DFT results

Calculations on AgErS$_{2}$ (R$\bar{3}$m, no. 166) with HSE06 yield a volume of 21.3 Å^3/atom. Calculations on Cs2KNaOI2 (Immm) with PBEsol yield a volume of 36.6 Å^3/atom. Calculations on Sr2Ca (R-3m) with AM05 yield a volume of 49.1 Å^3/atom. Calculations on BaRhAs$_{2}$ (R$\bar{3}$m, no. 166) with N12 yield a volume of 21.8 Å^3/atom. Calculations on O (Cmme, no. 67) with r²SCAN+D3(BJ)-ATM yield a volume of 11.9 Å^3/atom. Calculations on V$_{3}$Ta$_{2}$NbC$_{6}$ (P4mm, no. 99) with HSE06 yield a volume of 10.0 Å^3/atom. With optB88-vdW, we obtain for ZrPt2Ga (P63/mmc) a volume of 17.6 Å^3/atom. With r²SCAN, we obtain for TaNiRhZn (I-4m2) a volume of 13.7 Å^3/atom. With SevenNet-l3i5 (machine-learned potential), we obtain for NiAg$_{3}$In$_{2}$ (P2/m, no. 10) a volume of 18.2 Å^3/atom. Calculations on RbSrH2F (P4/mmm, No. 123) with r²SCAN+D3(BJ) yield a volume of 21.2 Å^3/atom. With SG4, we obtain for Nb$_{2}$Sn (Cmmm, no. 65) a volume of 18.5 Å^3/atom. Calculations on B3PAsSb (P3m1) (+1.6% uniaxial strain along [0001]) with PBEsol yield a volume of 14.5 Å^3/atom. Calculations on MgCd$_{2}$ZnSe$_{4}$ (Cm, no. 8) with N12 yield a volume of 26.2 Å^3/atom. With PET-OMat-S (machine-learned potential), we obtain for ZnAl2O4 spinel (Fd-3m) (-1.5% uniaxial strain along [111]) a volume of 9.7 Å^3/atom. Experimentally, unstrained ZnAl2O4 (Fd-3m) has a volume of 9.44 Å³/atom (diffraction). Calculations on CaV$_{2}$O$_{6}$ (C2/m, no. 12) (-0.5% strain applied along the [001] axis) with r²SCAN yield a volume of 14.2 Å^3/atom. With PBEsol, we obtain for Ga3Al2AsSb4 (R3m) a volume of 27.6 Å^3/atom.